crystal & space group & case & experiment & theory & remark & result \\
\hline
(001) LiYS₂ surface & #141 & film thickness 11.0 Å & - & WC & doubtful: it includes the strain energy of another functional's geometry & surface energy 0.6 J/m² \\
AgSCO₃F₃ & #148 & - & - & SevenNet-l3i5+D3(BJ) (machine-learned potential) & - & energy of formation -1.3 eV per atom \\
(100) HfTiSi₄ surface & #51 & film thickness 9.0 Å & - & r2SCAN+SOC & - & density of states within about 0.2 eV of the Fermi level 0.343 states/eV per atom \\
MgCdZn3Te5 & Imm2 & - & - & GGA-PBEsol & - & lowest optical phonon at the zone centre (negative if imaginary) 30.16 cm⁻¹ \\
L12 Au₃Cu & - & - & - & r2SCAN meta-GGA & - & density of states within about 0.4 eV of the Fermi level 0.280 states/eV per atom \\
LuSc₅Se₄S₄ & #2 & - & - & r2SCAN meta-GGA & - & density 4.593 g/cm³; mean distance to the nearest neighbour 2.640 Å; lattice constant a 6.525 Å; lattice constant b 7.504 Å; lattice constant c 7.581 Å; mean distance from Sc to its 6 nearest neighbours 2.659 Å \\
La2W2O9 & P-1 & Sr substituting for La (site 2 of 2), 1 in 4 & - & HSE06 hybrid DFT & - & lattice constant a 7.083 Å; lattice constant b 7.337 Å; lattice constant c 7.341 Å; mean distance from the doped site to its 9 nearest neighbours 2.637 Å; change in volume per atom 0.994 % \\
(10-11) cobalt antimonate surface & #162 & film thickness 9.4 Å & bulk CoSb2O6 (P42/mnm): optical gap 1.82 eV (powder, UV-visible spectroscopy) & GGA-PBEsol & not the ground state & theoretical band gap 0.0 eV \\
MoVS3Se & P3m1 & W substituting for V (next to 6 S), 1 in 6 & - & rVV10 & - & lattice constant a 3.250 Å; lattice constant c 24.84 Å; mean distance from the doped site to its 6 nearest neighbours 2.426 Å; change in volume per atom 0.041 % \\
(100) CaHOF surface & #31 & film thickness 10.6 Å & - & HSE06 hybrid DFT & - & ionization potential 7.0 eV \\
Sc₅Sb₄Se & #71 & neutral Se_{Sb} (site 2 of 2), 30-atom host supercell, chemical potentials taken from the elemental phases & - & OFR2 & doubtful: it includes the strain energy of another functional's geometry & defect formation energy -1.2 eV \\
Sn₂SSe₃ & #31 & neutral V_{Sn} (next to 2 S and 4 Se), 24-atom host supercell, chemical potentials taken from the elemental phases & - & r2SCAN+D3(BJ) & - & defect formation energy 3.1 eV \\